{"formula": "tetragonal In₅GaP₄As₂", "sg": "No. 115", "case": "Ge_In center (next to 2 As and 2 P), 1 in 10", "xc": "r2SCAN", "lattice constant a [Å]": 4.158, "lattice constant c [Å]": 17.68, "mean distance from the doped site to its 4 nearest neighbours [Å]": 2.475, "change in volume per atom [%]": -0.676}
{"formula": "monoclinic NbS₂", "sg": "No. 8", "measured": "NbS2 (rhombohedral, R3m): density 4.4 g/cm³ (298 K)", "xc": "r2SCAN+D3(BJ)", "lattice constant a [Å]": 5.772, "lattice constant b [Å]": 3.332, "lattice constant c [Å]": 6.364, "density [g/cm³]": 4.470, "mean distance to the nearest neighbour [Å]": 2.472, "mean distance from Nb to its 6 nearest neighbours [Å]": 2.472}
{"formula": "1T-TiS₂", "case": "Co_Ti center, 1 in 9", "xc": "r2SCAN+rVV10", "lattice constant a [Å]": 3.382, "lattice constant c [Å]": 5.674, "mean distance from the doped site to its 6 nearest neighbours [Å]": 2.312, "change in volume per atom [%]": -2.773}
{"formula": "orthorhombic Bi₂SiO₅", "sg": "No. 36", "measured": "a = 15.19, c = 5.314 Å (on the paper's own axes)", "xc": "r2SCAN", "lattice constant a [Å]": 15.24, "lattice constant b [Å]": 5.490, "lattice constant c [Å]": 5.340}
{"formula": "triclinic BiNbO₄", "sg": "No. 2", "case": "Sr_Bi center (6-fold site), 12.5% Sr", "xc": "r2SCAN", "lattice constant a [Å]": 5.530, "lattice constant b [Å]": 7.658, "lattice constant c [Å]": 7.933, "mean distance from the doped site to its 6 nearest neighbours [Å]": 2.513, "change in volume per atom [%]": -0.387}
{"formula": "chalcopyrite ZnSnAs₂", "case": "Au_Sn center, 10% Au", "xc": "r2SCAN", "lattice constant a [Å]": 5.843, "lattice constant c [Å]": 11.73, "mean distance from the doped site to its 4 nearest neighbours [Å]": 2.511, "change in volume per atom [%]": -1.020}
{"formula": "rhombohedral MgHf₄Se₈", "sg": "No. 166", "case": "W_Hf center (site 1 of 2), 1 in 8", "xc": "r2SCAN", "lattice constant a [Å]": 7.397, "mean distance from the doped site to its 6 nearest neighbours [Å]": 2.658, "change in volume per atom [%]": -1.143}
{"formula": "C15 ScIr₂", "measured": "a = 7.348 Å (C15)", "xc": "r2SCAN", "lattice constant a [Å]": 7.373}